Computed values

crystal & space group & system & lab value & theory & remark & result \\
\hline
ordered Zr₀.₅Ti₀.₅O₂ & P2₁/m, monoclinic & (010) surface, thickness t = 5.8 Å & - & SevenNet-0 (machine-learned potential) & - & surface energy 0.3 J/m2 \\
titanium(III) nitride & - & - & a = 4.242 Å (rock-salt, relaxed), density 5.44 g/cm³ (cubic, theoretical (X-ray) density) & DFT (PBEsol) & - & lattice constant a 4.206 Å; density 5.523 g/cm³; mean distance to the nearest neighbour 2.103 Å; shortest distance between two atoms 2.103 Å \\
silicon(IV) oxide & Pna2₁, orthorhombic & - & SiO2 (α): formation enthalpy -910.7 kJ/mol (single crystal, 298.15 K, calorimetry) & DFT (PBEsol) & - & energy of formation -2.9 eV/atom \\
ZnNiNb₃ & I4mm, tetragonal & - & - & DFT-LDA & - & density of states within about 0.2 eV of the Fermi level 0.705 states/eV per atom \\
PbSn₃MgSe₃Te₂ & Cm, monoclinic & - & - & DFT (PBE) & - & energy of formation -0.5 eV/atom \\
Zr₄Hf₂C₃N₃ & C2/m, monoclinic & - & - & DFT (PBE) & - & density of states within about 0.4 eV of the Fermi level 0.259 states/eV per atom \\
La3YO6 & Pm & F substituting for O (site 6 of 6), 8.33% F & - & DFT (PBEsol) & doubtful & net spin moment of the cell 0.499 μB; largest spin moment on one atom 0.041 μB \\
MoZrS₄ & Pmma, orthorhombic & sheet, 2L & - & r²SCAN+rVV10 & - & computed band gap 0.0 eV \\
germanium & - & (001) surface, 7.2 Å layer with hydrogen surface passivation & - & DFT-LDA & - & ionization energy 5.1 eV \\
AcN & P63mc & O substituting for N, 1 in 24 & - & r2SCAN meta-GGA & doubtful & density of states within about 0.4 eV of the Fermi level 0.052 states/eV per atom \\
rock-salt PbTe & Fm-3m & - & volume 33.90 Å³/atom (diffraction) & rev-vdW-DF2 & - & volume 35 Å³/atom \\
Ni₂Pd & Immm, orthorhombic & (010) surface, thickness t = 7.0 Å & - & PET-OMat-S (machine-learned potential) & - & surface energy 2.0 J/m2 \\
FeCo3 & P4/mmm & neutral Fe vacancy, 32-atom cell, Co-rich & - & DFT (PBEsol) & - & defect formation energy 2.1 eV \\
GaMoAs & I4mm, tetragonal & - & - & r2SCAN meta-GGA & - & density of states within about 0.2 eV of the Fermi level 0.167 states/eV per atom; mean Fermi velocity 3.721 10⁵ m/s \\
MgScAlO4 & R3m & (11-20) surface, 8.2 Å film & - & SevenNet-l3i5 (machine-learned potential) & - & surface energy 1.2 J/m2 \\
hcp Sc & P63/mmc & (0001) surface, 5.1 Å film & - & rSCAN & doubtful: it includes the strain energy of another functional's geometry & surface energy 1.3 J/m2 \\
2H-carborundum & P6₃mc, hexagonal & carbon-site nitrogen, 1 out of 18 & undoped SiC (2H, P63mc): band gap 3.2 eV & HSE06 hybrid DFT & - & computed widest gap near the Fermi level 3.190 eV; computed gap between filled and empty levels 0.000 eV \\
TaFeSe₄ & Cm, monoclinic & sheet, 4L & - & optB88-vdW & doubtful & work function 5.1 eV \\
Al₃B₂P₂As₃ & R3m, rhombohedral & - & - & DFT (PBE) & - & lattice constant a 3.726 Å; lattice constant c 46.57 Å; density 3.463 g/cm³; mean distance to the nearest neighbour 2.199 Å; shortest distance between two atoms 1.972 Å \\
CoMnP & Pnma, orthorhombic & (010) surface, thickness t = 3.4 Å & - & DFT (PBEsol) & - & density of states within about 0.2 eV of the Fermi level 0.854 states/eV per atom; spin polarisation near the Fermi level -18.14 %; largest spin moment on one atom 2.810 μB \\
Ge₂BiSbTe₅ & Cm, monoclinic & neutral antisite antimony on the bismuth sublattice, calculated in a cell of 36 atoms & - & r²SCAN+rVV10 & - & computed gap between filled and empty levels 0.069 eV \\
TiAg₂BaS₄ & I222, orthorhombic & (010) surface, thickness t = 10.5 Å & - & HSE06 hybrid DFT & - & computed band gap 1.7 eV \\
NiB & Cmcm & Ag substituting for Ni, 1 in 12 & - & DFT (PBE) & doubtful: it includes the strain energy of another functional's geometry & substitution energy 3.1 eV \\
Sn₂Pb₃S₅ & C2/m, monoclinic & (010) surface, thickness t = 8.8 Å & - & r2SCAN meta-GGA & - & mean distance to the nearest neighbour 2.780 Å; distance between the film's outermost nuclei 5.739 Å; shortest distance between two atoms 2.697 Å \\